Computed values

K2TaAlO6 (I4/mmm) by MACE-MPA-0 (machine-learned potential) => volume 12.5 Å³/atom
C10H10Fe (P2_1/c) by rVV10 => volume 8.8 Å³/atom
Ga5CoU (P4/mmm), +1% uniaxial strain along [001] by r²SCAN => density of states within about 0.2 eV of the Fermi level 0.489 states/eV per atom, energy relative to the unstrained cell 0.891 meV/atom, uniaxial stress, positive in tension 1.748 GPa
Al2InB2As5 (P1), P1 order with 63% unlike pairs by HSE => calculated band gap 1.23 eV
Co12Ti3Ta (Immm), at 1.5 GPa by GGA-PBEsol => density of states within about 0.4 eV of the Fermi level 1.286 states/eV per atom, spin polarisation near the Fermi level -38.43 %, largest spin moment on one atom 1.199 μB
Cd2CaP2 (P-3m1), +2% biaxial strain in the (0001) plane by PET-MAD-S 1.6 (machine-learned potential) => energy relative to the unstrained cell 7.161 meV/atom, mean in-plane stress, positive in tension 2.486 GPa
InRh2Mn (P4/mmm), +2% biaxial strain in the (001) plane by AM05 => calculated band gap 0.00 eV
CSe2 (P4_2/mnm) by HSEsol => calculated band gap 3.14 eV
Mo2Ta4ZrHfC6 (Pm), -0.75% biaxial strain in the (010) plane by r²SCAN => lattice constant a 5.374 Å, lattice constant b 3.143 Å, lattice constant c 10.36 Å, density 12.11 g/cm³, mean distance to the nearest neighbour 2.186 Å, shortest distance from Ta to its first shell of neighbours 2.153 Å
C12H8O2S (C2/c) by rVV10 => hole mass (harmonic mean over directions) 2.896 m_e
TiHfSe4 (C2) by r2SCAN+D3(BJ) => density 6.367 g/cm³, mean distance to the nearest neighbour 2.567 Å, lattice constant a 12.65 Å, lattice constant b 7.307 Å, lattice constant c 13.77 Å, β of the conventional cell 117.3 °
MgGeO3 (R3), -3.6% biaxial strain in the (0001) plane by DFT-LDA => calculated band gap 3.11 eV; vs observed: unstrained MgGeO3 (Pbca): optical gap = 5.68 eV (polycrystal, 295 K, diffuse reflectance)
MnSe (P-3m1), +2% biaxial strain in the (0001) plane by rev-vdW-DF2 (remark: doubtful: it relaxed to a cell whose proportions differ from the given one's by over 8%) => net magnetic moment 0.00 μB/atom
Sn2InCo3 (P4mm) by r2SCAN+rVV10 => density of states within about 0.2 eV of the Fermi level 0.731 states/eV per atom, spin polarisation near the Fermi level -53.90 %, largest spin moment on one atom 1.837 μB
WTa2Si2C5 (R3m), on the lattice of WTi2Si2C5 by r²SCAN => mean distance to the nearest neighbour 1.949 Å, mean distance from the Ta site to its 4 nearest neighbours 2.044 Å
Hf4InGa (C2/m) by GGA-PBEsol => formation energy -0.26 eV/atom
GaMnCu2 (Fm-3m), spins parallel by MS-B86bl (remark: doubtful) => net magnetic moment 1.03 μB/atom
Zn3SeTe2 (C2/c) by MACE-MPA-0 (machine-learned potential) => volume 23.1 Å³/atom
Eu2H3Cl (P-3m1), +2.4% biaxial strain in the (0001) plane, other dimensions held by PET-OMat-S (machine-learned potential) => energy relative to the unstrained cell 6.252 meV/atom, mean in-plane stress, positive in tension 2.504 GPa
CoFeTaTi (F-43m) by MACE-MPA-0 (machine-learned potential) => volume 13.8 Å³/atom
CsTaSb2O8 (C2/m) by SevenNet-l3i5+D3(BJ) (machine-learned potential) => bulk modulus 20 GPa
TiZrMg2O6 (R3) by GGA-PBEsol => median energy of the optical transitions 7.078 eV
In2AlN2Sb (P3m1) by GGA-PBEsol (remark: doubtful) => density of states within about 0.4 eV of the Fermi level 0.210 states/eV per atom
CoGeO3 (R32) by GGA-PBEsol => elastic constant C13 143.5 GPa, elastic constant C33 323.0 GPa, elastic constant C44 91.47 GPa, largest spin moment on one atom 2.523 μB, Poisson's ratio (Hill average) 0.320, longitudinal speed of sound in a polycrystal 7.304 km/s; vs observed: CoGeO3 (C2/c): ordered moment = 4.39 μB (single crystal, for Co, 3 K, single-crystal neutron diffraction)
In2Ga2SeTe3 (Fmm2) by DFT-LDA (remark: doubtful: it includes the strain energy of another functional's geometry) => formation energy -0.31 eV/atom
Al4AuNi (P3m1) by PET-OMat-S (machine-learned potential) => bulk modulus 107 GPa
ZnSnSe2 (P4/mmm) by PET-OMAD-S (machine-learned potential) => formation energy -0.36 eV/atom
Rh8Ru (I4/mmm) by PET-OMAD-S (machine-learned potential) (remark: without LO-TO splitting) => highest zone-center phonon frequency 238 cm-1
CoPt2Mn (I4/mmm) by GGA-PBEsol (remark: not the ground state) => density of states within about 0.2 eV of the Fermi level 1.201 states/eV per atom, mean Fermi velocity 2.659 10⁵ m/s, spin polarisation near the Fermi level 15.70 %, shear modulus (Hill average) 105.4 GPa, Young's modulus (Hill average) 269.4 GPa, elastic constant C11 282.2 GPa
IrHf5 (C2/m) by PET-MAD-S 1.6 (machine-learned potential) => volume 20.4 Å³/atom
HgZnSeTe (Pmn21) by PET-OMAD-S (machine-learned potential) (remark: without LO-TO splitting) => highest zone-center phonon frequency 204 cm-1
PtSeO4 (Cmcm), at 2.5 GPa by HSE => calculated smallest direct gap 1.736 eV, hole mass (harmonic mean over directions) 3.150 m_e